DFT results

* C1 Ge5 Si2 (P3m1, no. 156), (0001) biaxial strain, ε = +0.5%: GFN1-xTB (tight binding) N(E) within ~0.2 eV of EF 0.165 states/eV per atom, E_strained − E_unstrained 0.626 meV/atom, direction-averaged in-plane stress σip (positive for tension) 0.876 GPa
* rock-salt HfN (Fm-3m): r²SCAN volume per atom 11.6 Å³/atom [lab value: volume = 11.53 Å³/atom (diffraction)]